1. Ga4B3As7 [R3]: r2SCAN meta-GGA mean atomic volume 18.5 Å^3/atom
2. SrReF6 [R-3m]: r2SCAN meta-GGA mean atomic volume 13.5 Å^3/atom
3. Mn2O3 [R-3], -1% equibiaxial strain in (0001): SevenNet-l3i5 (machine-learned potential) (remark: doubtful) mean atomic volume 10.4 Å^3/atom; vs measured: unstrained Mn2O3 (R-3): volume 9.87 Å³/atom (diffraction)
4. Ti3Te4 [C2/m]: GGA-PBEsol mean atomic volume 23.0 Å^3/atom
5. Mo2S3 [P2_1/m], ε_[010] = +1.5%, uniaxial: GFN1-xTB (tight binding) (remark: doubtful: it relaxed to a cell whose proportions differ from the given one's by over 8%) mean atomic volume 18.9 Å^3/atom; vs measured: unstrained Mo2S3 (P21/m): volume 16.48 Å³/atom (diffraction)
6. Mn3AlB4 [Pmmm], -1% equibiaxial strain in (001): r2SCAN+rVV10 (remark: doubtful) mean atomic volume 8.7 Å^3/atom
7. CuIrI6 [C2/m]: r2SCAN+D3(BJ) mean atomic volume 32.6 Å^3/atom
8. C13H9BrN2O2Te [P2_1/c]: HSE06+D3 mean atomic volume 11.5 Å^3/atom
9. CaIrCoSi2 [F222], F222 order: GGA-PBEsol mean atomic volume 15.6 Å^3/atom
10. ScCuS2 [R-3m]: HSE06 hybrid DFT mean atomic volume 22.0 Å^3/atom; vs measured: ScCuS2 (P3m1): volume 18.40 Å³/atom (diffraction)
11. Pt2Se3 [R-3m], -2% equibiaxial strain in (0001): BEEF-vdW mean atomic volume 21.8 Å^3/atom
12. ordered Mo0.5W0.5Ge2 [Cmmm], at a pressure of 8 GPa: r2SCAN meta-GGA mean atomic volume 14.5 Å^3/atom
13. CuAl2-type FeSn2, -2.4% equibiaxial strain in (001): WC mean atomic volume 17.6 Å^3/atom; vs measured: unstrained FeSn2 (I4/mcm): volume 18.97 Å³/atom (diffraction)
14. verbeekite (PdSe2): HSE06+D3(BJ) mean atomic volume 19.6 Å^3/atom; vs measured: PdSe2 (Pbca): volume 21.20 Å³/atom (diffraction)
15. Pd5Ni4 [Immm], ε_[100] = -2%, uniaxial: GGA-PBEsol mean atomic volume 12.8 Å^3/atom
16. Nb3B4 [Immm], ε_[100] = +1.2%, uniaxial: r2SCAN meta-GGA mean atomic volume 10.5 Å^3/atom; vs measured: unstrained Nb3B4 (Immm): volume 10.97 Å³/atom (diffraction)
17. Cu5Sn [Cmmm], at a pressure of 4 GPa: GGA-PBEsol mean atomic volume 12.7 Å^3/atom
18. ordered Cd0.5Zn0.5S0.25Se0.75 [P3m1]: vdW-DF-C09 mean atomic volume 25.1 Å^3/atom
19. SrSn5Te6 [C2/m]: r2SCAN meta-GGA mean atomic volume 33.5 Å^3/atom
20. CaAgBi [P6_3mc], at a pressure of 6 GPa: r2SCAN meta-GGA mean atomic volume 24.1 Å^3/atom
21. Ni3Ag6InSb [Cm]: r2SCAN meta-GGA mean atomic volume 16.2 Å^3/atom
22. Cs2CaMnF6 [P4/mmm]: PBE+U mean atomic volume 18.1 Å^3/atom
23. SrHfO3 [R-3c]: MACE-MPA-0 (machine-learned potential) mean atomic volume 14.0 Å^3/atom
24. NaYbSe2 [P6_3/mmc]: r2SCAN meta-GGA mean atomic volume 25.0 Å^3/atom; vs measured: NaYbSe2 (R-3m): volume 24.67 Å³/atom (298 K, diffraction)
25. TiIrSi [P-62m]: GGA-PBEsol mean atomic volume 14.3 Å^3/atom
26. C6Al2Cl10N2S4 [P-1], ε_[001] = +2%, uniaxial: HSE06+D3 mean atomic volume 23.1 Å^3/atom; vs measured: unstrained C6Al2Cl10N2S4 (P-1): volume 22.63 Å³/atom (293 K, diffraction)
27. NaBa2O6At [Fm-3m], ε_[001] = -3.6%, uniaxial: r2SCAN meta-GGA mean atomic volume 15.0 Å^3/atom
28. IrNi4Ag [P3m1]: MACE-MPA-0 (machine-learned potential) mean atomic volume 12.8 Å^3/atom
29. MnPd2Ga [Fm-3m]: GGA-PBEsol mean atomic volume 14.2 Å^3/atom
30. TaF5 [P4/n]: r2SCAN+D3(BJ) mean atomic volume 13.2 Å^3/atom; vs measured: TaF5 (C2/m): volume 14.23 Å³/atom (diffraction)
31. Li2HgSiS3Se [Cc]: GGA-PBEsol mean atomic volume 21.4 Å^3/atom
32. Ga2CS [P-4m2]: PET-OMat-S (machine-learned potential) mean atomic volume 16.2 Å^3/atom